Computed values

DFT (PBE) predicts that scheelite-type PbWO4 has a static dielectric constant of 30.6. When PbWO4 (I41/a) is measured, the static permittivity is 21.4 (ceramic, microwave frequency).
MS2 gives CsTmCdTe3 in Cmcm a lattice parameter along the a axis of 4.455 Å, a unit cell dimension b of 17.143 Å and a unit-cell parameter c of 11.639 Å. In the lab, it shows a = 4.457, b = 16.824, c = 11.696 Å (293 K, diffraction, on the paper's own axes).
revPBE+D3 gives half-Heusler TiCoSb an average volume per atom of 16.1 Å³ per atom.
DFT (PBE) predicts that L21 Ni2ZrAl has a magnetic moment per atom of 0.00 μB/atom.
DFT (PBE) predicts that Sr2CdGe2OS6 in P-421m has a heat of formation of -1.23 eV per atom.
optB88-vdW predicts that CeB6 in Pm-3m (remark: in its own antiferromagnetic order) has a magnetic moment per atom of 0.00 μB/atom.
vdW-DF-cx predicts that rock-salt CdO (remark: the same as its TO mode, since it is a metal in this method) has an ω_LO(q → 0) of 260 cm^-1. In the lab, CdO (Fm-3m) shows a zone-centre LO phonon of 527 cm⁻¹ (cubic).
DFT-LDA predicts that tetragonal AgGaS2 has a C33 of 95.2 GPa, a C44 of 29.8 GPa and a C66 of 39.1 GPa. In experiments on it, the C33 is 75.8 GPa (tetragonal, single crystal, 298 K), the C44 is 24.1 GPa (chalcopyrite, Brillouin scattering) and the C66 is 30.8 GPa (chalcopyrite, Brillouin scattering).
optB86b-vdW predicts that CrS in C2/c has a calculated E_g of 0.00 eV.
DFT (PBEsol) predicts that chalcopyrite CdSiP2 has a lattice parameter along the a axis of 5.644 Å and a unit-cell parameter c of 10.497 Å. Experimentally, CdSiP2 (I-42d) has a = 5.678 Å.
RPBE gives alpha-BaZn2As2 in Pnma a calculated E_g^dir of 0.42 eV.
HSE06 with spin-orbit coupling predicts that Cs2MgGe3Se8 in P212121 (on the r2SCAN+rVV10 structure) has a calculated E_g of 2.44 eV. Experimentally, it has a band gap of 2.04 eV (orthorhombic).
revPBE+D3 gives LiAlO2 in P41212 a heat of formation of -2.70 eV per atom. Experiment gives it a formation enthalpy of -3.08 eV/atom (298 K, Kubaschewski's thermochemical tables).
r2SCANh predicts that rock-salt NaBr has a high-frequency relative permittivity of 2.68. Measurements on it find an electronic permittivity of 2.6 (NaCl structure, 290 K).
optB88-vdW predicts that CoSb3 in Im-3 has a calculated E_g of 0.08 eV. Experiment gives CoSb3 (Im-3) a band gap of 0.2 eV (skutterudite, approximate value).
LAK predicts that fluorite-type LuH2 in Fm-3m has a lattice parameter along the a axis of 5.043 Å. Experiment gives it a = 5.036 Å (face-centred cubic (fluorite type), powder, X-ray diffraction refinement).
LAK predicts that monoclinic ZrO2 in P2_1/c has a lattice parameter along the a axis of 5.209 Å, a unit cell dimension b of 5.239 Å, a unit-cell parameter c of 5.417 Å and a beta of 99.26 deg. Measurements on ZrO2 (P21/c) find a = 5.147, b = 5.205, c = 5.319 Å (powder XRD, on the paper's own axes).
HSE06 hybrid DFT gives monoclinic TlGaSe2 (lattice parameters and atomic positions from r2SCAN+rVV10) a calculated E_g^dir of 1.91 eV.
BEEF-vdW predicts that CoCO3 in R-3c has an average volume per atom of 9.8 Å³ per atom. When it is measured, the volume is 9.37 Å³/atom (diffraction).
DFT (PBE) gives alpha-USi2 (remark: in its own antiferromagnetic order) a magnetic moment per atom of 0.00 μB/atom.
DFT (PBEsol) gives B2 CoAl a heat of formation of -0.62 eV per atom. Experiment gives CoAl (Pm-3m) a formation enthalpy of -26.4 kcal/mol, or -0.572 eV/atom (298 K).
RPBE predicts that GdAg2 in I4/mmm (remark: in its own antiferromagnetic order) has a magnetic moment per atom of 0.00 μB/atom.
revPBE+D3 gives rock-salt EuSe in Fm-3m a lattice parameter along the a axis of 5.994 Å. Experiment gives it a = 6.196 Å (powder XRD).
LAK gives Eu in Im-3m a lattice parameter along the a axis of 4.476 Å.
r2SCAN meta-GGA gives rock-salt RbF in Fm-3m a calculated E_g^dir of 6.38 eV. Measurements on it find a band gap of 10.3 eV (rock salt, mostly low-temperature values).
vdW-DF2 predicts that KCu4AsS4 in P21 (remark: it relaxed far from the starting structure) has a heat of formation of -0.47 eV per atom.
HSE06+D3 predicts that K2NiF4-type Sr2RuO4 has a bulk elastic modulus of 156 GPa.
r2SCAN+rVV10 gives BaY2ZnO5 in Pnma a heat of formation of -3.23 eV per atom.
r2SCAN0 predicts that TmNi2B2C in I4/mmm has a heat of formation of -0.48 eV per atom.
r2SCANh predicts that CoP2 in P2_1/c has a calculated E_g of 0.89 eV. In the lab, it shows a band gap of 0.34 eV (powder, temperature dependence of resistivity).
DFT (PBE) predicts that rock-salt LiF has a calculated E_g^dir of 8.81 eV. Measurements on LiF (Fm-3m) find a band gap of 13.7 eV (single crystal, optical absorption).
DFT-LDA predicts that alpha-AgGaO2 in R-3m has a heat of formation of -1.50 eV per atom.